At the r2SCAN+rVV10 level, Cd1 Hg1 Mg2 S4 [I4̄2m] shows an E_f of -1.07 eV atom⁻¹. At the rev-vdW-DF2 level, Th2SBr2 [R-3m] shows an E_f of -1.68 eV atom⁻¹. According to r2SCAN+rVV10, CrPSe2S2 [C2/m] has an E_f of -0.51 eV atom⁻¹. Measurements on Cs1 O3 P1 (P21/c) find a formation enthalpy of -1241 kJ/mol (298.15 K, National Bureau of Standards evaluation). According to r2SCAN+rVV10, Cs1 O3 P1 [P2₁/c] has an E_f of -2.50 eV atom⁻¹. According to r²SCAN, HfIrAl5 [P4/mmm] has an E_f of -0.63 eV atom⁻¹. According to r²SCAN, Li2 Se3 Sn1 [Cc] has an E_f of -0.96 eV atom⁻¹. According to HSE06, ordered Mg₀.₅Zn₀.₅Se [Pmn2₁] has an E_f of -1.13 eV atom⁻¹. At the r²SCAN level, C5 Ta2 Zr4 [C2/m] shows an E_f of -0.92 eV atom⁻¹.